According to AM05, LiNaTa2Se6 [Amm2] has a computed band gap of 1.0 eV. According to rev-vdW-DF2, Ru₂CuAl₂ [I4mm] has a computed band gap of 0.0 eV. At the r2SCAN level, BaAu₂Ga₂ [P4/nmm] shows a computed band gap of 0.0 eV. At the HISS level, LaCuHgAu [Amm2] (1 + 1 superlattice) shows a computed band gap of 0.0 eV. At the MGGAC level, CdHgTe₂ [P4/mmm] (1 + 1 superlattice) shows a computed band gap of 0.0 eV. According to PBEsol+DMFT, Mg₄CoCu₃ [P4/mmm] has a computed band gap of 0.0 eV. According to r²SCAN+rVV10, a free-standing 2D crystal of Co₂AsTe₂ has a computed band gap of 0.0 eV. When YN (Fm-3m) is measured, the band gap is 1.5 eV. At the HSE06 level, rock-salt YN [Fm3̄m] shows a computed band gap of 1.1 eV. According to LDA, TaNbCr₂C₂ [P3m1] has a computed band gap of 0.0 eV. At the LDA level, HfNbPt₂Si₂ [Pmn2₁] shows a computed band gap of 0.0 eV. According to HSE06, IrRhGe₂ [Pmc2₁] (1 + 1 superlattice) (remark: doubtful: it relaxed to a cell whose proportions differ from the given one's by over 8%) has a computed band gap of 0.0 eV. At the WC level, RbAlBiH [R3m] shows a computed band gap of 0.8 eV. In experiments on CuAlBr4 (P-42c), the optical gap is 4.39 eV (powder, diffuse reflectance onset). At the DSH level, CuAlBr4 [I-4] shows a computed band gap of 6.2 eV. According to MS2, HgCu₂SbSe₄ [I4̄2m] has a computed band gap of 0.0 eV. According to r2SCAN, CsHTe [P2₁/m] has a computed band gap of 2.9 eV. At the PBEsol level, CdGeN2 [I-42d] shows a computed band gap of 0.8 eV. At the evGW0@PBEsol level, Mg₂C [Fm3̄m] shows a computed band gap of 1.2 eV. According to PBEsol, CuAgAlFeS₄ [I4̄] (1 + 1 superlattice) (remark: not the ground state) has a computed band gap of 0.0 eV. According to TASK, KRbCu₂C₄ [P4/mmm] (1 + 1 superlattice) has a computed band gap of 2.6 eV. According to PBEsol, Pb₃SeSI₂ [P2/m] (2 + 2 superlattice) has a computed band gap of 1.1 eV. According to HSE06, BaZnBiH [P3m1] has a computed band gap of 1.0 eV. According to EV93, Cd₄MgHgSe₄Te₂ [Pmn2₁] (2 + 2 superlattice) has a computed band gap of 1.0 eV. According to rev-vdW-DF2, HfTiRhAu₃ [P4mm] (1 + 1 superlattice) has a computed band gap of 0.0 eV. At the HSE06+D3 level, Ge₂InGaBi₂Se₂ [P3m1] (1 + 1 superlattice) shows a computed band gap of 0.7 eV.